Calculated properties

DFT-PBEsol predicts that half-Heusler YNiSb has a density of 7.252 g/cm³, a mean distance to the nearest neighbour of 2.716 Å, a lattice constant a of 6.272 Å and a mean distance from the Y site to its 4 nearest neighbours of 2.716 Å. When YNiSb (F-43m) is measured, a = 6.312 Å (diffraction).

DFT-PBEsol predicts that rhombohedral Cu2NbVO6 (R3, #146) (uniaxially strained by -3% along [0001]) has a calculated band gap of 0.74 eV.

DD-r2SCANH predicts that spinel Ni2GeO4 (at 2.5 GPa) has a largest spin moment on one atom of 1.715 μB and a median energy of the optical transitions of 10.37 eV. In the lab, Ni2GeO4 (spinel, Fd-3m) at ambient pressure shows an ordered moment of 2.2 μB (for Ni, neutron diffraction).

OFR2 gives monoclinic MoP2 (C2/m, #12) (uniaxially strained by +2.4% along [001]) a calculated band gap of 0.00 eV. As measured, unstrained MoP2 (orthorhombic Cmc21) has a band gap of 0 eV (metallic, no gap).

DFT-r2SCAN gives monoclinic Nb3MoAs6 (Cm, #8) (at 3 GPa) a volume of 18.3 Å³ per atom.

DFT-HSE06 gives Ba3SrNi2P2O12 (P-4m2) a magnetic moment of 0.30 μB per atom.

DFT-r2SCAN predicts that orthorhombic TiWO5 (Pmc21, #26) (uniaxially strained by +1.5% along [100]) has a calculated band gap of 0.93 eV.

DFT-HSE06 gives rhombohedral AgCrTe2 (R-3m, #166) a largest spin moment on one atom of 3.384 μB.